Calculated properties

When Ba2WO5 [Pnma] (+3% uniaxial deformation along [001]) is calculated with GGA-PBEsol, the calculated band gap is 2.85 eV. As measured, unstrained Ba2WO5 (Pnma) has a band gap of 3.9 eV (powder, UV-vis diffuse reflectance).
When BaPdSnSi2 [I4mm] (strained +4.5% in shear between [001] and [110]) is calculated with WC, the calculated band gap is 0.00 eV.
When MgHgSe2 [R-3m] is calculated with DD-RSH-CAM, the calculated band gap is 2.03 eV.
We ran HSEsol on Zr2InC [R3m] and found that its calculated band gap is 0.00 eV.
We ran HSE on LiAg4H5 [I4/m] (remark: doubtful) and found that its calculated band gap is 0.26 eV.
When SrCuAgTe2 [I-4m2] is calculated with r²SCAN0, the calculated band gap is 2.13 eV.
We ran r²SCAN on Ag2Ga2GeO6 [C2/m] and found that its calculated band gap is 1.43 eV.
We ran DD-r²SCANH+SOC on BaSnF6 [Fm-3m] (+1.6% biaxial strain parallel to (001), zero out-of-plane strain) (remark: doubtful: the k-points may have missed a band edge, or a crossing of bands) and found that its calculated band gap is 12.74 eV.
We ran TASK on MoF3 [C2/m] and found that its calculated band gap is 0.93 eV.
We ran DFT-LDA on Al4P3Sb [I-42m] (with the lattice vectors of Ga4P3Sb) and found that its calculated band gap is 1.00 eV.
When AuGe2SiP4 [Fmm2] is calculated with r²SCAN, the calculated band gap is 0.00 eV.
When HgZnCdSe3 [Cc] (-2% uniaxial deformation along [010]) is calculated with WC (remark: doubtful: the gap is so narrow that the bands may be crossed or inverted), the calculated band gap is 0.04 eV.
When Ta6PtAg [Pm-3] is calculated with HSE12s+SOC, the calculated band gap is 0.00 eV.
When In3GaSbAs3 [Amm2] is calculated with HSE, the calculated band gap is 0.38 eV.
We ran HSE on Ca5SSe4 [Immm] and found that its calculated band gap is 3.03 eV.
We ran PBEsol+DMFT on MnFePd [I4mm] (remark: not the ground state) and found that its calculated band gap is 0.00 eV.
We ran HSE on PdAgO2 [R-3m] and found that its calculated band gap is 0.00 eV.
We ran r²SCAN+SOC on Nb6IrAl [Pm-3] and found that its calculated band gap is 0.00 eV.
We ran WC on TlGaF6 [R-3] and found that its calculated band gap is 2.66 eV.
We ran HSE on CuGeSbTe [R3m] (+3.6% shear strain between [0001] and [11-20]) and found that its calculated band gap is 0.00 eV.
We ran PBEsol+DMFT on Ni2GaAl [Fm-3m] and found that its calculated band gap is 0.00 eV.
We ran HSE on TaMoCN [P-3m1] and found that its calculated band gap is 0.00 eV.
When Sn5PbTe6 [P-31m] is calculated with DFT-LDA, the calculated band gap is 0.00 eV.
When Zr2TiGeO8 [C222] is calculated with evGW0@r²SCAN, the calculated band gap is 5.37 eV.
When Na2CaGeCl6 [R3] is calculated with HSE, the calculated band gap is 5.08 eV.
When LaMn2Ge2N [Cmmm] (+1% biaxial strain parallel to (001)) is calculated with HSE03, the calculated band gap is 0.00 eV.
We ran HISS on HfZnIn [P63/mmc] and found that its calculated band gap is 0.00 eV.
We ran DFT-LDA on Pb2SnBr6 [R-3m] and found that its calculated band gap is 1.78 eV.
We ran N12 on SrZnInGa2 [Imm2] and found that its calculated band gap is 0.00 eV.
When CdHgS2 [P3m1] (superlattice period 4 + 4) is calculated with r²SCANh, the calculated band gap is 0.90 eV.
We ran GGA-PBEsol on YCrF6 [R-3] (-4.5% biaxial strain parallel to (0001)) and found that its calculated band gap is 2.16 eV.
When wurtzite ZnSe [P63mc] (+2% biaxial strain parallel to (11-20)) is calculated with evGW0@r²SCAN, the calculated band gap is 2.55 eV. Measurements on unstrained ZnSe (wurtzite, P63mc) find a band gap of 2.8 eV (300 K, direct).